Compound, Symmetry, Case, Functional, Remark, Result, measured
CsSrCO3F, "P-6m2, no. 187", -, r2SCAN, -, volume per atom 17.7 Å3/atom, -
β-dimagnesium diphosphate, "C2/m, no. 12", -, r2SCAN, -, hole effective mass m_h* harmonically averaged over directions 2.206 m_e; median of the energy distribution of optical transitions 13.93 eV, -
SrPbW2O8, "I-4, no. 82", in the unit cell of BaSrW2O8, r2SCAN, -, calculated smallest direct gap 4.361 eV, -
ZrSiC2, "P63mc, no. 186", -, GW (G₀W₀@PBEsol), -, calculated band gap 1.14 eV, -
Sn6Al2PN, "C2/m, no. 12", -, PBEsol, -, volume per atom 21.6 Å3/atom, -
Ca2Ag, "P-62m, no. 189", -, PET-OMAD-S (machine-learned potential), -, elastic Debye temperature θ_D 208.4 K, -
C20H10N2, "P-1, no. 2", pressurized to 6 GPa, PET-OMAD-S+D3(BJ) (machine-learned potential), -, volume per atom 7.8 Å3/atom, "C20H10N2 (P-1) at ambient pressure: volume 10.24 Å³/atom (100 K, diffraction)"
LuNbSe4, "C2/c, no. 15", -, PBEsol, -, volume per atom 23.2 Å3/atom, -
ordered Sn0.75Ge0.25Te, "P2/c, no. 13", "uniaxial ε_[001] = +3%, ε_⊥ = 0", mBJ, -, median of the energy distribution of optical transitions 1.730 eV, -
Sr2MnNbO6, "Fm-3m, no. 225", initial space group: Fm-3m, SOGGA, doubtful, formation enthalpy -2.72 eV atom⁻¹, -
Pt2NiCoAl6, "P3m1, no. 156", -, HSE06, -, calculated band gap 0.00 eV, -
VTi2Si3C6, "P3m1, no. 156", -1% uniaxial strain parallel to [11-20], r2SCAN, -, lattice constant a 3.164 angstrom; length of lattice vector c 15.88 angstrom; ρ 3.678 g/cm^3; mean NN distance 1.918 angstrom; distance from silicon to the closest atom in its first coordination shell 1.885 angstrom; maximum first-shell bond length around silicon 1.922 angstrom, -